| Compound | Symmetry | System | experimental value | Functional | Result |
|---|---|---|---|---|---|
| MoSeTe | R3m | - | - | DFT (LDA) | hole mass (harmonic mean over directions) 1.109 m_e |
| ordered W0.5Mo0.5S2 | P-6m2 | (0001)-plane biaxial strain: -2.4% | - | DFT (r2SCAN) | hole mass (harmonic mean over directions) 0.761 m_e |
| ordered PbGe0.5Si0.5O4 | Cmm2 | - | - | mBJ | hole mass (harmonic mean over directions) 2.471 m_e |
| orthorhombic GeS | - | (100)-plane biaxial strain: -1% | unstrained GeS (orthorhombic layered, Pnma): hole mass 2.44 m_e (along c, 77 K, ARPES) | rev-vdW-DF2 | hole mass (harmonic mean over directions) 0.457 m_e; energy relative to the unstrained cell 1.623 meV/atom; mean in-plane stress, positive in tension -1.114 GPa |